Calculated properties

According to WC, a (010)-oriented monoclinic Bi$_2$Sr$_2$O$_2$Te$_3$ surface in C2/m (8.5 Å slab) has an ionization potential (IP) of 4.21 eV.
According to HSE06, hexagonal InGaO3 in P63/mmc has a calculated largest eigenvalue gap in the neighborhood of the Fermi level of 3.306 eV and a calculated energy gap between occupied and unoccupied states of 3.306 eV. Experiment gives InGaO3 (β-Ga2O3 type, C2/m) a band gap of 3.3 eV (approximate).
According to HSE06, In substituting for Cd in Ba2CdH6 in I4/mmm (1 in 5) has a calculated largest eigenvalue gap in the neighborhood of the Fermi level of 1.956 eV and a calculated energy gap between occupied and unoccupied states of 0.000 eV.
At the r²SCAN level, a neutral In-on-Ni antisite in NiAu2In in P4/mmm (32-atom cell) shows an electronic density of states near the Fermi level (within about 0.4 eV) of 0.462 states/eV per atom.
According to GW (G0W0 from r²SCAN), Ga substituting for Nb in Cu3Nb2O8 in P-1 (1 in 4) (remark: not the ground state) has a calculated largest eigenvalue gap in the neighborhood of the Fermi level of 1.926 eV and a calculated energy gap between occupied and unoccupied states of 1.926 eV. In the lab, Cu3Nb2O8 (P-1) shows a band gap of 2.5 eV (film, 145 nm, 295 K, UV-vis absorption edge).
According to mBEEF, rhombohedral LuLiTe$_2$ in R$\bar{3}$m has a conduction-band effective mass of 0.41 m_0.
At the LDA level, Ti5C4O in Immm (remark: doubtful: it includes the strain energy of another functional's geometry) shows a formation enthalpy of -1.39 eV per atom.
According to r²SCAN, a (101)-oriented tetragonal Ba$_4$AsP surface in P4/mmm (13.2 Å slab) has a work function Φ of 2.06 eV.